First-principles data

At the G₀W₀@r2SCAN level, CsLu7Se11 (Cmce) (cell and ions relaxed in r2SCAN+rVV10) shows a theoretical band gap of 2.83 eV.
According to PBE0, chalcopyrite AgAlTe2 (cell and ions relaxed in r2SCAN+rVV10) has a theoretical band gap of 2.74 eV. In experiments on it, the band gap is 2.27 eV (chalcopyrite, 300 K).
At the HSE06, corrected for spin-orbit coupling level, NaYTe4O10 (P4_2/nbc) shows a theoretical band gap of 4.49 eV.
According to B3LYP, Ca2MgSi2O7 (P-42_1m) has a theoretical band gap of 6.57 eV. Measurements on Ca2MgSi2O7 (P-421m) find an optical gap of 7.0 eV (roughly, between 10 K and room temperature, from the excitation spectra of Eu²⁺).
At the CAM-B3LYP level, RbSb (P2_12_12_1) (cell and ions relaxed in r2SCAN+rVV10) shows a theoretical band gap of 3.49 eV. When it is measured, the band gap is 0.88 eV.
At the r2SCAN+rVV10, corrected for spin-orbit coupling level, Ba3MgSb2O9 (P6_3/mmc) shows a theoretical band gap of 3.86 eV.
At the G₀W₀@r2SCAN level, bixbyite-type Tm2S3 (r2SCAN-optimized structure) (remark: 4f levels left out) shows a theoretical band gap of 3.87 eV. Measurements on Tm2S3 (cubic) find a band gap of 2.43 eV.
According to DD-r2SCANH with spin-orbit coupling, Cu2ZnSnS4 (I-4) (on the r2SCAN structure) has a theoretical band gap of 1.18 eV.
At the mTASK level, Li2PbGeS4 (I-42m) (r2SCAN-optimized structure) shows a theoretical band gap of 3.72 eV. Experiment gives it a band gap of 2.41 eV (tetragonal).
According to PBEsol, triclinic CuWO4 (P-1) has a theoretical band gap of 0.37 eV. Experiment gives CuWO4 (P-1) a band gap of 2.3 eV (triclinic, wolframite-related, 300 K, optical absorption).
At the PBEsol level, BaY2ZnO5 (Pnma) shows a theoretical band gap of 3.11 eV.
At the r2SCAN+D3 level, NdFeO3 (Pnma) (remark: 4f levels left out) shows a theoretical band gap of 1.68 eV. When it is measured, the optical gap is 2.06 eV (orthorhombic).